Task: estimate the GGA-PBEsol result for kesterite-type Cu2ZnSnSe4 (-1% uniaxial strain parallel to [001]) (remark: without LO-TO splitting).
Answer: maximum zone-center phonon frequency (no LO-TO splitting) 222 cm⁻¹
As measured, unstrained Cu2ZnSnSe4 (I-4) has a highest zone-centre phonon of 236 cm⁻¹ (powder, Raman).

Q: What does PET-OMat-S (machine-learned potential) give for Al5P3Sb2 [I-4m2]?
A: The E_form is -0.38 eV per atom.

Task: estimate the SCAN result for InSb.
Answer: volume per atom 34.7 A^3/atom
Measurements on it find a volume of 33.98 Å³/atom (diffraction).

Task: estimate the SevenNet-0 (machine-learned potential) result for Ta4VC2N3 [P3m1].
Answer: B0 273 GPa

Task: estimate the LDA result for ordered Mg2Si0.5Ge0.5O4 [P3m1] (remark: doubtful: it includes the strain energy of another functional's geometry).
Answer: mixing enthalpy with respect to P-3m1 Mg2SiO4 and P-3m1 Mg2GeO4 1.563 meV atom⁻¹

Q: What does r²SCAN give for CaGaAlTe4 [P4/nbm]?
A: The volume per atom is 31.8 A^3/atom.

Q: What does LDA give for LaAu2B2C [I4/mmm]?
A: The volume per atom is 14.0 A^3/atom.

Q: What does HSE03 give for VAu4 [I4/mmm] (-3% biaxial strain parallel to (001)) (remark: doubtful)?
A: The elastic strain energy is 12.64 meV atom⁻¹.